Ga2Al3N5 (I4/mmm, #139)
functional: optPBE-vdW
computed minimum direct band gap: 2.593 eV
measured: Ga2Al3N5 (alloy, P63mc): band gap = 5.0 eV (film, 10 K, band-edge photoluminescence peak)

Mg2Zn3SSe4 (Cm, #8)
functional: HSEsol
computed minimum direct band gap: 2.737 eV
directionally averaged hole effective mass (harmonic mean): 0.438 m_e

Ga3Al2P4Sb (Cm, #8)
functional: HISS
computed minimum direct band gap: 1.844 eV
directionally averaged hole effective mass (harmonic mean): 0.301 m_e

In5Ga3Te4Se4 (Cm, #8), two-dimensional structure, 2 monolayers
functional: HSE06+D3(BJ)
computed minimum direct band gap: 1.405 eV

Sc2Se3 (R-3m, #166), two-dimensional structure, 3 monolayers
functional: r²SCAN+D3(BJ)
computed minimum direct band gap: 2.178 eV
measured: bulk Sc2Se3 (Fddd): band gap = 2.13 eV

InGa5Se5S (Cm, #8), two-dimensional structure, 2 monolayers
functional: r²SCAN+D3(BJ)
computed minimum direct band gap: 1.983 eV

(100)-oriented Ga3P2As surface (C2/m, #12), 11.8 Å thick film
functional: HISS+SOC
computed minimum direct band gap: 1.647 eV

(11-20)-oriented SnGe3S2Se2 surface (R3m, #160), 5.9 Å thick film
functional: DFT-LDA
computed minimum direct band gap: 0.790 eV

Pb5S4Te (Immm), (001) surface, 10.6 Å film
functional: HSE06 hybrid DFT
computed minimum direct band gap: 0.164 eV

(10-10)-oriented SrTe surface (P63/mmc, #194), 11.9 Å thick film
functional: HISS+SOC
computed minimum direct band gap: 2.686 eV
measured: bulk SrTe (Fm-3m): smallest direct gap = 3.6 eV (optical spectroscopy)

(010)-oriented Ga3Al3Sb2PAs3 surface (Cm, #8), 18.4 Å thick film
functional: PBEsol+D3
computed minimum direct band gap: 0.992 eV

NaLiTe (P4/nmm), (100) surface, 9.0 Å film
functional: r2SCAN meta-GGA
computed minimum direct band gap: 2.562 eV

Zr2Sn2S7Se (Pm, #6), two-dimensional structure, 2 monolayers
functional: HSE12
computed minimum direct band gap: 1.371 eV

PbSnO3 (R-3, #148)
functional: HSE12s+SOC
computed minimum direct band gap: 4.302 eV
measured: PbSnO3 (Fd-3m): band gap = 2.8 eV (powder, UV-vis diffuse reflectance)

(110)-oriented tetragonal AgInSe2 surface, 10.7 Å thick film
functional: HSE06 hybrid DFT
computed minimum direct band gap: 1.877 eV
measured: bulk AgInSe2 (chalcopyrite, I-42d): band gap = 1.24 eV

rock-salt KBr (Fm-3m), (001) surface, 9.8 Å film
functional: GW (G0W0 from r²SCAN)
remark: doubtful
computed minimum direct band gap: 7.561 eV
measured: bulk KBr (rock-salt, Fm-3m): band gap = 7.5 eV (approximate)

ullmannite-type IrSbSe
functional: GW (G0W0 from r²SCAN)
computed minimum direct band gap: 2.034 eV

SnAt2 (P63mc, #186), two-dimensional structure, 2 monolayers
functional: r2SCAN meta-GGA
computed minimum direct band gap: 1.759 eV

(100)-oriented GaAl3BAs5 surface (Imm2, #44), 3.9 Å thick film
functional: r2SCAN meta-GGA
computed minimum direct band gap: 1.565 eV

Tl2HgBr4 (C2/m)
functional: SCAN
computed minimum direct band gap: 2.217 eV

(11-20)-oriented InAl4P3Sb2 surface (R3m, #160), 4.1 Å thick film
functional: HSE06 hybrid DFT
computed minimum direct band gap: 2.546 eV

AgTaO3 (P4/mbm), (101) surface, 8.0 Å film
functional: DFT (PBEsol)
computed minimum direct band gap: 2.368 eV

(11-20)-oriented LuScO3 surface (P63/mmc, #194), 7.0 Å thick film
functional: vdW-DF-cx
computed minimum direct band gap: 3.055 eV

RaTe, thin film exposing the (110) face, about 13 Å thick, with barium in place of the outermost radium
functional: r2SCAN meta-GGA
computed minimum direct band gap: 1.599 eV

(001)-oriented SnGe2 surface (Imma, #74), 12.0 Å slab, dangling bonds saturated with H
functional: HSE06 hybrid DFT
computed minimum direct band gap: 0.681 eV

Cd2HgTe3, thin film exposing the (100) face, t_film ≈ 14 Å, surface ∥ parent {11-20}_hex
functional: HISS
computed minimum direct band gap: 2.059 eV

(101)-oriented Ti6CSb2 surface (Fm-3m, #225), 4.8 Å thick film
functional: HSE06 hybrid DFT
remark: doubtful
computed minimum direct band gap: 0.229 eV

Rb2NaRhBr6, thin film exposing the (10-10) face, ~13 Å thick, indexed on the ordered crystal's axes, outermost Rb replaced by Cs
functional: sX-LDA
computed minimum direct band gap: 3.132 eV

(010)-oriented ScIn4N5 surface (Cm, #8), 3.5 Å thick film
functional: HISS
computed minimum direct band gap: 2.484 eV

(010)-oriented Cd2HgSSe2 surface (Cmc21, #36), 3.7 Å thick film
functional: DFT (PBEsol)
computed minimum direct band gap: 1.473 eV

(110)-oriented LaOH surface (F-43m, #216), 6.0 Å thick film
functional: HSE06 hybrid DFT
computed minimum direct band gap: 4.047 eV

ZnAl4As4Se (R3m, #160)
functional: sX-LDA
computed minimum direct band gap: 2.111 eV
directionally averaged hole effective mass (harmonic mean): 0.315 m_e